Simulation summary

compound; symmetry; case; experiment; theory; remark; result
rock-salt NbC; Fm-3m; +1% biaxial strain in the (001) plane; -; PBEsol+SOC; -; "density of states within about 0.2 eV of the Fermi level 0.363 states/eV per atom; mean Fermi velocity 8.065 10⁵ m/s"
NaInS2; R-3m, rhombohedral; -; NaInS2 (rhombohedral layered, R-3m): highest zone-centre phonon 293 cm⁻¹ (film, 300 K, Raman); PBEsol; without LO-TO splitting; top optical phonon 284 cm⁻¹